How well do first-principles methods describe trigonal Se (P3121)?

Volume. Calculations give 27.12 Å³/atom with r2SCAN+D3(BJ)+SOC, 31.24 Å³/atom with PET-MAD-S 1.6 (machine-learned potential), 28.61 Å³/atom with PW91, 31.35 Å³/atom with LAK, 29.6 Å³/atom with PBE, 26.87 Å³/atom with r2SCAN+rVV10, 27.14 Å³/atom with r2SCAN+D3, 25.09 Å³/atom with HSE06+D3(BJ), 27.01 Å³/atom with r2SCAN+D3(BJ), 27.36 Å³/atom with r2SCAN+D4, 28.24 Å³/atom with SCAN, 28.21 Å³/atom with RPBE+D3, 32.15 Å³/atom with MACE-MPA-0 (machine-learned potential) and 29.02 Å³/atom with r2SCAN. Measurements give 27.26 Å³/atom (diffraction), 26.10 Å³/atom (diffraction) and 27.10 Å³/atom (diffraction).

Lattice constant a. Calculations give 4.227 Å with rVV10, 4.297 Å with r2SCAN+rVV10, 4.568 Å with HSE06+D3, 4.506 Å with PBE and 4.325 Å with r2SCAN+D3(BJ). Measurements give 4.36 Å (γ, hexagonal).

Lattice constant c. Calculations give 5.021 Å with r2SCAN+D3(BJ), 5.037 Å with r2SCAN+rVV10, 4.992 Å with r2SCAN, 5.188 Å with rVV10, 4.898 Å with HSE06+D3 and 5.049 Å with PBE. Measurements give 4.954 Å (gray hexagonal), 4.954 Å (γ, A8, 298 K), 4.959 Å (gray, hexagonal) and 4.959 Å (metallic, hexagonal A8, 298 K).

Poisson's ratio. Calculations give 0.249 with MS2, 0.232 with rev-vdW-DF2, 0.295 with LAK, 0.254 with PET-OMat-S+D3(BJ) (machine-learned potential), 0.239 with PET-MAD-S 1.6+D3(BJ) (machine-learned potential), 0.224 with PBE, 0.343 with MACE-MPA-0+D3(BJ) (machine-learned potential), 0.331 with MACE-MPA-0 (machine-learned potential), 0.27 with r2SCAN, 0.263 with r2SCAN+D3(BJ), 0.26 with r2SCAN+rVV10, 0.25 with PET-MAD-S 1.6 (machine-learned potential) and 0.203 with PET-OMat-S (machine-learned potential). In the lab it is 0.27 (from measured elastic constants, ultrasonic).

Highest zone-center phonon (calculated without LO-TO splitting). Calculations give 221.2 cm⁻¹ with MACE-MPA-0 (machine-learned potential), 243.2 cm⁻¹ with r2SCAN, 226.3 cm⁻¹ with PBE, 256.8 cm⁻¹ with LAK, 239 cm⁻¹ with SCAN, 189.3 cm⁻¹ with vdW-DF2, 234.3 cm⁻¹ with r2SCAN+D3(BJ), 197 cm⁻¹ with rev-vdW-DF2, 220.6 cm⁻¹ with TPSS, 220.9 cm⁻¹ with PET-MAD-S 1.6+D3(BJ) (machine-learned potential), 220.6 cm⁻¹ with PW91, 264.8 cm⁻¹ with HSE06+D3, 226.6 cm⁻¹ with PET-OMat-S (machine-learned potential) and 205.5 cm⁻¹ with MACE-MPA-0+D3(BJ) (machine-learned potential). In the lab it is 236 cm⁻¹ (chain-structured selenium, powder, Raman spectroscopy), 237 cm⁻¹ (trigonal, A1 mode, Raman scattering) and 233 cm⁻¹ (trigonal, vibrational spectroscopy).

C12. Calculations give 2.09 GPa with PET-MAD-S 1.6 (machine-learned potential), 10.23 GPa with PET-OMat-S+D3(BJ) (machine-learned potential), 7.9 GPa with r2SCAN+rVV10, 5.41 GPa with r2SCAN, 8.49 GPa with LAK, 2.54 GPa with PBE, 4.55 GPa with PET-MAD-S 1.6+D3(BJ) (machine-learned potential), 3.2 GPa with MS2, 2.34 GPa with PET-OMat-S (machine-learned potential) and 8.5 GPa with r2SCAN+rVV10 and r2SCAN. Measurements give 6.6 GPa (single crystal).